{"compound": "K3LuF6", "space_group": "C2/m", "method": "DFT-HSE06", "calculated bandgap [eV]": 8.2}
{"compound": "Zr2OsPdSb2", "space_group": "I-42d", "method": "DFT-HSE06", "calculated bandgap [eV]": 1.3}
{"compound": "Cr2O2ClF", "space_group": "Pmm2", "method": "DFT-HSE06", "calculated bandgap [eV]": 3.7}
{"compound": "gallium orthotantalate (GaTaO4)", "space_group": "I41md", "method": "DFT-HSE06", "calculated bandgap [eV]": 4.0, "lab value": "GaTaO4 (P2/c): band gap 4.61 eV (powder, diffuse reflectance)"}
{"compound": "rock-salt sodium hydride", "method": "GW (G₀W₀@r²SCAN)", "calculated bandgap [eV]": 6.8}
{"compound": "MgTa2(P2O7)3", "space_group": "P21/c", "method": "DFT-HSE06", "calculated bandgap [eV]": 5.3}
{"compound": "Ti3TeO8", "space_group": "P1", "method": "DFT-HSE06", "calculated bandgap [eV]": 4.7}
{"compound": "CsMgMoF6", "space_group": "Imma", "method": "r²SCAN+U", "calculated bandgap [eV]": 4.1}
{"compound": "C6H16GaNO", "space_group": "P21", "method": "r²SCAN+rVV10", "calculated bandgap [eV]": 5.0}
{"compound": "YPa4S5", "space_group": "I4/m", "method": "DFT-HSE06", "calculated bandgap [eV]": 0.0}
{"compound": "TlAlTe2", "space_group": "C2/m", "method": "r²SCAN+rVV10", "calculated bandgap [eV]": 1.0}
{"compound": "Sm3Au3Sb4", "space_group": "I-43d", "method": "DFT-HSE06", "remark": "4f levels left out", "calculated bandgap [eV]": 0.9}
{"compound": "TlBa2PuO6", "space_group": "C2/m", "method": "DFT-HSE06", "calculated bandgap [eV]": 2.1}
{"compound": "C6H18Cl2N2O4", "space_group": "P1", "method": "DFT-HSE06", "calculated bandgap [eV]": 6.5}
{"compound": "Rb2KAu3Bi2", "space_group": "R-3m", "method": "r²SCAN+rVV10", "calculated bandgap [eV]": 1.1}
{"compound": "Tl3LaNp2S6", "space_group": "C2/m", "method": "DFT-HSE06", "calculated bandgap [eV]": 2.2}
{"compound": "Y6TcO12", "space_group": "R-3", "method": "DFT-HSE06", "calculated bandgap [eV]": 1.6}
{"compound": "Ba2GaTiSe5", "space_group": "Cmc21", "method": "r²SCAN+rVV10", "calculated bandgap [eV]": 0.5}
{"compound": "half-Heusler YAuSn", "method": "DFT-HSE06", "calculated bandgap [eV]": 0.2}
{"compound": "K5Y2Si4O13F", "space_group": "P21/m", "method": "DFT-HSE06", "calculated bandgap [eV]": 6.2}
{"compound": "Na2GdIO6", "space_group": "P21/c", "method": "DFT-r2SCAN", "calculated bandgap [eV]": 3.4}
{"compound": "TlTa3O6(SeO3)2", "space_group": "P-3m1", "method": "DFT-HSE06", "calculated bandgap [eV]": 4.2}
{"compound": "MgRu2Sb2", "space_group": "I4/mmm", "method": "DFT-HSE06", "calculated bandgap [eV]": 0.0}
{"compound": "WFe2Pt", "space_group": "I-4m2", "method": "DFT-r2SCAN", "calculated bandgap [eV]": 0.0}
{"compound": "Gd3CmZr4O14", "space_group": "R-3m", "method": "DFT-r2SCAN", "calculated bandgap [eV]": 2.9}
{"compound": "Li2V3SbO8", "space_group": "R-3m", "method": "DFT-HSE06", "calculated bandgap [eV]": 3.0}
{"compound": "LiPbPO4", "space_group": "Pna21", "method": "DFT-r2SCAN", "calculated bandgap [eV]": 4.0}
{"compound": "Hf3IrAu2Al3", "space_group": "P-62m", "method": "DFT-r2SCAN", "calculated bandgap [eV]": 0.0}
{"compound": "KAg2AsBr6", "space_group": "R3", "method": "DFT-HSE06", "calculated bandgap [eV]": 3.0}
{"compound": "Na2NpPuN4", "space_group": "P2/m", "method": "DFT-HSE06", "calculated bandgap [eV]": 1.3}
{"compound": "alpha-tellurium(IV) oxide", "space_group": "P41212", "method": "DFT-HSE06", "calculated bandgap [eV]": 4.2, "lab value": "optical gap 3.75 eV (α)"}
{"compound": "Rb4FeSbCl12", "space_group": "P4/mmm", "method": "DFT-HSE06", "calculated bandgap [eV]": 1.8}